We ran r2SCANh on Cs2Po2Zn [C2/c, no. 15] and found that its theoretical maximum gap around the Fermi energy is 2.272 eV and its theoretical E_gap (HOMO-LUMO) is 2.272 eV.

When CsS2Sc [P63/mmc, no. 194] is calculated with HSE06 hybrid DFT, the theoretical maximum gap around the Fermi energy is 2.693 eV and the theoretical E_gap (HOMO-LUMO) is 2.693 eV.

When a neutral interstitial Cu atom in S4Se4Sn3Ti [C2, no. 5] (supercell size: 24 atoms) is calculated with HSE06 hybrid DFT, the theoretical maximum gap around the Fermi energy is 0.694 eV and the theoretical E_gap (HOMO-LUMO) is 0.000 eV.

When Fe incorporated on the Cd sublattice in rock-salt cadmium sulphide [Fm-3m, no. 225] (1 out of 27) is calculated with HSE06 hybrid DFT (remark: doubtful: the step to a band edge, which was taken from another method's bands, may not hold here), the theoretical maximum gap around the Fermi energy is 1.704 eV. Experiment gives undoped CdS (wurtzite, zincblende) a band gap of 2.42 eV (300 K, direct).

We ran HSE06 hybrid DFT on Sb incorporated on the Ge sublattice in GeLi2MgS4 [I-4, no. 82] (1 out of 5) and found that its theoretical maximum gap around the Fermi energy is 1.973 eV, its theoretical E_gap (HOMO-LUMO) is 1.006 eV, its total magnetization of the cell is 1 μ_B and its maximum atom-resolved spin moment is 0.153 μ_B.

When Cs2PtSSe [Imm2, no. 44] is calculated with r2SCAN meta-GGA, the theoretical maximum gap around the Fermi energy is 1.374 eV and the theoretical E_gap (HOMO-LUMO) is 1.374 eV.

When Se substituting for Ge in rutile GeO2 [P42/mnm] (12.5% Se) is calculated with GW (G₀W₀@r2SCAN), the theoretical maximum gap around the Fermi energy is 3.183 eV and the theoretical E_gap (HOMO-LUMO) is 3.183 eV. As measured, undoped GeO2 (rutile, P42/mnm) has a band gap of 4.68 eV (10 K, optical absorption).

We ran HSE06 hybrid DFT on Al incorporated on the Cu sublattice in chalcopyrite BCuSe2 (1 out of 10) (remark: doubtful: the moment doesn't fit the electron count, so bands are partly filled on this k-mesh) and found that its theoretical maximum gap around the Fermi energy is 1.600 eV, its theoretical E_gap (HOMO-LUMO) is 0.000 eV, its total magnetization of the cell is 1.724 μ_B and its maximum atom-resolved spin moment is 0.215 μ_B.

When a neutral interstitial Ag atom in IGZO (InGaZnO4) [R3m, no. 160] (supercell size: 28 atoms) is calculated with HSE06 hybrid DFT, the theoretical maximum gap around the Fermi energy is 1.832 eV and the theoretical E_gap (HOMO-LUMO) is 0.000 eV. In the lab, undoped InGaZnO4 (phase not stated) shows a band gap of 3.4 eV.

When Pb incorporated on the Tl sublattice in F6Fr2RhTl [Fm-3m, no. 225] (1 out of 4) is calculated with vdW-DF2, the theoretical maximum gap around the Fermi energy is 1.034 eV and the theoretical E_gap (HOMO-LUMO) is 0.000 eV.

When a neutral Sc-on-Bi antisite defect in BiO3Sc [P-1, no. 2] (supercell size: 30 atoms) is calculated with r2SCAN meta-GGA (remark: doubtful: the cells may differ in a second way, such as a distortion that only some of them made, so their differences needn't come from the stated change), the theoretical maximum gap around the Fermi energy is 2.867 eV and the theoretical E_gap (HOMO-LUMO) is 2.867 eV.

When Ga2In3N6Sc [P3m1, no. 156] is calculated with r2SCAN meta-GGA, the theoretical maximum gap around the Fermi energy is 1.036 eV and the theoretical E_gap (HOMO-LUMO) is 1.036 eV.

When a neutral H vacancy (4-fold site) in FrNaH2 [P4/nmm] (32-atom cell) is calculated with AM05, the theoretical maximum gap around the Fermi energy is 1.715 eV and the theoretical E_gap (HOMO-LUMO) is 0.403 eV.

When rhombohedral lanthanum gallate [R-3c, no. 167] is calculated with vdW-DF-cx, the theoretical maximum gap around the Fermi energy is 3.620 eV and the theoretical E_gap (HOMO-LUMO) is 3.620 eV. In experiments on LaGaO3 (orthorhombic perovskite, Pnma), the band gap is 4.4 eV.

When Ba2LaO6Ru [R-3, no. 148] is calculated with r2SCAN meta-GGA, the theoretical maximum gap around the Fermi energy is 1.000 eV and the theoretical E_gap (HOMO-LUMO) is 1.000 eV.

When In3Ga2AlN6 [P2] is calculated with LAK, the theoretical maximum gap around the Fermi energy is 1.467 eV and the theoretical E_gap (HOMO-LUMO) is 1.467 eV.